Calculated properties

Within DFT-PBEsol, LaRuNiAs₂ [P4/nmm, #129] is found to have a volume per atom of 17 Å³/atom. Within DFT-r2SCAN, Po2SO3 [Pn-3m] is found to have a volume per atom of 16 Å³/atom. Within DFT-r2SCAN, Mg2RhAl3 [P63/mmc] is found to have a volume per atom of 17 Å³/atom. orthorhombic silver indium selenide was studied in DFT-PBEsol, where its volume per atom equals 27 Å³/atom. Experimentally, AgInSe2 (I-42d) has a volume of 27.27 Å³/atom (diffraction). Sc₆CuAuAl₄ [I4/mmm, #139] was studied in HSE12s, where its volume per atom equals 19 Å³/atom. SrRu₂Ge₂ [I4/mmm, #139] was studied in DFT-PBEsol (remark: doubtful: it relaxed to a cell whose proportions differ from the given one's by over 8%), where its volume per atom equals 19 Å³/atom. HfPdCuIn [F4̄3m, #216] was studied in DFT-PBEsol, where its volume per atom equals 16 Å³/atom. Within DFT-r2SCAN, Mg2GeSnN4 [I-4] is found to have a volume per atom of 13 Å³/atom. Within DFT-PBEsol, Cr2ZnC [R-3m] is found to have a volume per atom of 11 Å³/atom. Within r²SCAN+D3(BJ)-ATM, SrScAs [P4/nmm, #129] is found to have a volume per atom of 29 Å³/atom. TaNiGe [Pnma, #62] was studied in DFT-PBEsol, where its volume per atom equals 14 Å³/atom. Within DFT-r2SCAN, Mn₄Pt₂CuAg [C222, #21] (remark: not the ground state) is found to have a volume per atom of 15 Å³/atom. VIr₃In₂ [P4/mmm, #123] was studied in DFT-r2SCAN, where its volume per atom equals 16 Å³/atom. Within DFT-PBEsol, Ti₄TaAl₅ [P2/m, #10] is found to have a volume per atom of 16 Å³/atom. Within DFT-r2SCAN, Ta₂Ni₅ [Ibam, #72] is found to have a volume per atom of 12 Å³/atom. Within r²SCAN+rVV10, FeCoNi₆ [Fm3̄m, #225] is found to have a volume per atom of 11 Å³/atom. Ni₃Cu₄ [C2/m, #12] was studied in PET-OMat-S (machine-learned potential), where its volume per atom equals 11 Å³/atom. NbAu₄ [I4/mmm, #139] was studied in PET-OMAD-S (machine-learned potential), where its volume per atom equals 17 Å³/atom. Within PET-OMat-S (machine-learned potential), Co₂PtTe₆ [P3̄1m, #162] is found to have a volume per atom of 24 Å³/atom. Na₄MoN₂O₂ [P1̄, #2] was studied in DFT-r2SCAN, where its volume per atom equals 15 Å³/atom. W₂Au₁₀ZnPd₃ [Amm2, #38] was studied in DFT-PBEsol, where its volume per atom equals 16 Å³/atom. Within SevenNet-0 (machine-learned potential), Ag₃La₂GaO₆ [C2/m, #12] is found to have a volume per atom of 17 Å³/atom. Ca₂MgSe₃ [Immm, #71] was studied in DFT-HSE06, where its volume per atom equals 24 Å³/atom. Within DFT-r2SCAN, Zr₃Au₃Cu₂ [P6̄2m, #189] is found to have a volume per atom of 18 Å³/atom.